Formula	Symmetry	Case	Functional	Remark	Result	experiment
BaCuZn2	Cmcm	+3% biaxial strain in the (100) plane	DFT (r2SCAN)	-	first-shell Ba bond distance (max.) 3.271 Å; strain component in the direction normal to (100) -2.806 %	-
Sc5RhAg4	P4/mmm	-	PET-OMAD-S (machine-learned potential)	-	formation energy per atom -0.4 eV per atom	-
trigonal PbSi5C3Ge3	P3m1	-	DFT-LDA	doubtful: it includes the strain energy of another functional's geometry	formation energy per atom 0.3 eV per atom	-
tetragonal NdCu2GeP	I4mm	-	DFT (PBEsol)	-	mass per unit volume 7.766 g/cm3; mean nearest-neighbor separation 2.510 Å; lattice parameter a 4.005 Å; lattice parameter c 9.998 Å; avg. NN distance at the Nd site (16 neighbors) 3.141 Å	-
LaOs2Ge2	I4/mmm	on the lattice of PuOs2Ge2	DFT (r2SCAN)	-	electronic DOS in a window of about ±0.2 eV centered on the Fermi energy 0.486 states/eV per atom	-
orthorhombic LiCoCl3	Cmc21	spin-polarized, FM	DFT-LDA	-	magnetization M 0.6 μ_B/atom	-
rhombohedral Co2RuSi2	R3m	-	DFT-LDA	-	magnetization M 0.2 μ_B/atom	-
orthorhombic CrV2CN2	Fmmm	biaxially strained by +1% in the (001) plane	DFT (r2SCAN)	doubtful	magnetization M 0.0 μ_B/atom	-
trigonal GaS	P-3m1	-	r2SCAN+D3(BJ)	-	second-order elastic constant C33 41.03 GPa; second-order elastic constant C44 11.42 GPa; Poisson's ratio (Voigt–Reuss–Hill average) 0.241	-
monoclinic TeAsI	P21/m	biaxially strained by +2.4% in the (100) plane	HSE06+D3	-	calculated Eg^dir 1.296 eV; strain energy per atom 5.415 meV/atom; average in-plane normal stress (+ tensile, − compressive) 1.035 GPa	-
tetragonal Ca2Cu3AlGe4	P-4m2	-	TM	-	calculated band-gap energy 0.0 eV	-
orthorhombic CdHg2Zn3Se6	Pmm2	-	hybrid DFT (HSE06)	-	strong-absorption onset (α = 10 μm⁻¹) 2.704 eV; reflectance at 589 nm 22.12 %; 589 nm refractive index 2.737; extinction coefficient k at 589 nm 0.306; 193 nm refractive index 2.644; extinction coefficient k at 193 nm 1.826	-
tetragonal Ti2CoN2	I4/mmm	in the Hf2CoN2 lattice	DFT (PBEsol)	-	mean nearest-neighbor separation 1.957 Å; avg. NN distance at the Ti site (5 neighbors) 2.179 Å	-
AlGaSe2	Cm	-	PBEsol0	-	calculated band-gap energy 2.8 eV	-
tetragonal CsO2	I4/mmm	biaxially strained by +2.4% in the (001) plane	DFT (PBEsol)	-	volume per atom 23 A^3/atom	unstrained CsO2 (I4/mmm): volume = 24.55 Å³/atom (diffraction)
TiCl3	-	sheet	DFT (r2SCAN)	-	largest on-site spin moment 0.884 Bohr magnetons	-
orthorhombic H3GaNF3	Aem2	under biaxial strain of +2.25% in the (010) plane, other dimensions fixed	GLLB-SC	-	calculated Eg^dir 8.989 eV	-
stannite-type Cu2HgSiTe4	-	-	r2SCAN0	-	calculated band-gap energy 1.6 eV	-
tetragonal Sr3MgZr4O12	P-42m	-	HSE06+BSE	-	electron–hole binding energy of the lowest direct excitonic state 0.524 eV; refractive index n at 589 nm with electron-hole interaction 2.177	-
orthorhombic Fr3KBr4	Cmmm	uniaxial strain ε = -1.5% along [010]	DFT (PBEsol)	-	volume per atom 45 A^3/atom	-
trigonal Zr2TiCrS8	P-3m1	-	DFT-LDA	doubtful: it includes the strain energy of another functional's geometry	formation energy per atom -1.5 eV per atom	-
Sr3V2O8	R-3m	+3% biaxial strain in the (0001) plane, other dimensions held	hybrid DFT (HSE06)	-	calculated band-gap energy 5.3 eV	unstrained Sr3V2O8 (rhombohedral, R-3m): optical gap = 3.85 eV (fundamental absorption boundary, optical absorption)
monoclinic Al2SSe2	Cc	+1% uniaxial deformation along [001], cell otherwise fixed	GLLB-SC	-	electron effective mass m* 0.28 m₀	-
tetragonal MgPt2Al	P4/mmm	-	LAK	-	electronic DOS in a window of about ±0.2 eV centered on the Fermi energy 0.264 states/eV per atom; average vF 7.831 10⁵ m/s	-
tetragonal USbS	I4/mmm	-	hybrid DFT (HSE06)	doubtful: it includes the strain energy of another functional's geometry	formation energy per atom -1.3 eV per atom	-
monoclinic Ti3SnO8	P2	uniaxial strain ε = +0.75% along [100]	SCAN+rVV10	-	calculated Eg^dir 2.966 eV	-
triclinic C18H14O2Se2	P-1	-	r2SCAN+D3(BJ)	-	calculated band-gap energy 0.8 eV	-
monoclinic Au2InSeS2	Cc	-	mBEEF	doubtful: it includes the strain energy of another functional's geometry	formation energy per atom -0.2 eV per atom	-
monoclinic Pd2Ni3In2	C2/m	-	TASK	-	calculated band-gap energy 0.0 eV	-
Gd2O3	P63/mmc	-	DFT (r2SCAN)	-	bulk elastic modulus 137 GPa	Gd2O3 (cubic C-type, Ia-3): bulk modulus = 188 GPa (pressure derivative fixed at 4)
monoclinic Al2B4As3PSb2	Cm	uniaxial strain ε = +1.5% along [010]	r2SCANh+SOC	-	calculated band-gap energy 1.0 eV	-
hexagonal CrSnO2	P63/mmc	ferromagnetic alignment	DFT (PBEsol)	-	largest on-site spin moment 2.833 Bohr magnetons; electronic DOS in a window of about ±0.4 eV centered on the Fermi energy 0.169 states/eV per atom; DOS spin polarization near EF 37.96 %	-